Crystal; Space group; System; Theory; Remark; Result; experimental value
rhombohedral KRuBi2O6; R3; -2.4% (0001) biaxial strain; PET-OMat-S (machine-learned potential); -; "energy relative to the unstrained cell 9.570 meV/atom; mean in-plane stress, positive in tension -4.074 GPa"; -
cubic Mn3Sn; Fm-3m; -; LDA; not the ground state; "density of states within about 0.2 eV of the Fermi level 1.347 states/eV per atom; mean Fermi velocity 2.411 10⁵ m/s; spin polarisation near the Fermi level -60.96 %; largest spin moment on one atom 3.560 μB"; Mn3Sn (hexagonal, AB-stacked breathing kagome, P63/mmc): ordered moment 3 μB (for Mn, neutron diffraction)
V3MoCo3Al; P-6m2; -; PBEsol; -; volume 12.3 Å³/atom; -
cubic NbNi7; Fm-3m; -; SevenNet-0 (machine-learned potential); -; lowest optical phonon at the zone centre (negative if imaginary) 95.97 cm⁻¹; -
monoclinic RbZn2Cl5; C2; -; WC; -; volume 26.6 Å³/atom; -
rhombohedral TiNb3W3Al; R3; +1.5% strain applied along the [11-20] axis; PBEsol+DMFT; -; "largest lasting moment of a d shell in the paramagnet 0.094 μB; largest instantaneous moment of a d shell 1.729 μB; mass enhancement of the quasiparticles 1.062"; -
orthorhombic Hf4CoNi3Si4; Pmm2; lattice parameters set to V4CoNi3Si4 values; vdW-DF-C09; -; density of states within about 0.4 eV of the Fermi level 0.460 states/eV per atom; -
tetragonal Hf4NbC4; I4/m; -1% (001) biaxial strain; PET-MAD-S 1.6 (machine-learned potential); -; "energy relative to the unstrained cell 3.971 meV/atom; mean in-plane stress, positive in tension -4.862 GPa"; -
wurtzite CdSe; P63mc; under +4.5% shear between [0001] and [11-20]; bond-order (force field); -; "energy relative to the unstrained cell 3.162 meV/atom; shear stress 0.845 GPa"; -
CsScCdF6; P312; -; HSE06; doubtful: it includes the strain energy of another functional's geometry; formation energy -3.30 eV/atom; -
rhombohedral Si9C7; R3m; at a pressure of 2 GPa; GFN1-xTB (tight binding); -; calculated band gap 0.00 eV; -
tetragonal ZrNiCuSi2; I-4m2; -; HSE06; without LO-TO splitting; highest zone-center phonon 507 cm-1; -
triclinic BeZnSi2As4; P1; -; MACE-MPA-0 (machine-learned potential); -; bulk modulus 75 GPa; -
cubic Cs2NaGaBr6; Fm-3m; lattice parameters set to Cs2NaInBr6 values; DD-RSH-CAM; -; calculated band gap 4.10 eV; -
trigonal HfMoSi2C4; P3m1; -; r2SCAN; -; volume 12.4 Å³/atom; -
triclinic C16H11ClO; P1; -; HSE06+D3; -; "calculated smallest direct gap 3.177 eV; hole mass (harmonic mean over directions) 2.984 m_e"; -
orthorhombic Fe2BC3; Fmm2; -; SCAN+rVV10; -; magnetic moment 0.78 μB/atom; -
monoclinic C12H16CdN2S8; C2/m; -; r2SCAN+D3(BJ); -; calculated band gap 1.59 eV; -
In3Ga4NAs6; Cm; -; SevenNet-l3i5+D3(BJ) (machine-learned potential); -; formation energy -0.19 eV/atom; -
triclinic Ca8Sn3GeP8; P1; -; vdW-DF; doubtful: it includes the strain energy of another functional's geometry; formation energy -0.90 eV/atom; -
B3N2Sb; Fmm2; -; SOGGA; -; density of states within about 0.2 eV of the Fermi level 0.164 states/eV per atom; -
YbFeIn2; Cmcm; -; PBEsol+SOC; 4f moments left out; "density of states within about 0.2 eV of the Fermi level 0.880 states/eV per atom; largest spin moment on one atom 2.355 μB; largest orbital moment on one atom, in size 0.111 μB"; -
InAlAsSb; P21/m; -; PET-OMat-S (machine-learned potential); -; volume 24.9 Å³/atom; -
orthorhombic Ga3AlN3P; Ima2; -; HLE17; -; calculated band gap 0.00 eV; -
La2Ni4ZnAl3; P-4m2; -; MVS; -; density of states within about 0.2 eV of the Fermi level 0.794 states/eV per atom; -
rhombohedral MgTi3Pt4; R-3m; -; EAM (force field); -; lowest optical phonon at the zone centre (negative if imaginary) 61.61 cm⁻¹; -
Ru4Pd4Ni; I4/mmm; -; r2SCAN; -; "lattice constant a 8.154 Å; lattice constant c 3.773 Å; density 11.77 g/cm³; mean distance to the nearest neighbour 2.614 Å; shortest distance from Ni to its first shell of neighbours 2.680 Å; longest distance from Ni to its first shell of neighbours 2.812 Å"; -
tetragonal Mn3CoGa4; P4/mmm; -; PBEsol; -; volume 12.6 Å³/atom; -
ε-Ti2N; -; +1.2% (110) biaxial strain; PBEsol; -; "density of states within about 0.2 eV of the Fermi level 0.490 states/eV per atom; energy relative to the unstrained cell 5.082 meV/atom; mean in-plane stress, positive in tension 5.661 GPa"; -
tetragonal Cr7Ir; P4/mmm; -; SevenNet-0 (machine-learned potential); -; "shear modulus (Hill average) 31.55 GPa; Young's modulus (Hill average) 90.56 GPa; elastic constant C11 276.9 GPa; elastic constant C12 239.3 GPa; elastic constant C13 194.8 GPa; elastic constant C33 288.1 GPa"; -
monoclinic YLuH2O2S2; Pm; +2.4% (001) biaxial strain; r2SCAN; -; "hole mass (harmonic mean over directions) 1.125 m_e; median energy of the optical transitions 7.159 eV; energy relative to the unstrained cell 7.335 meV/atom; mean in-plane stress, positive in tension 3.360 GPa"; -
orthorhombic Zr3Bi2Sn; Cmcm; -; PBEsol; -; lowest optical phonon at the zone centre (negative if imaginary) 29.04 cm⁻¹; -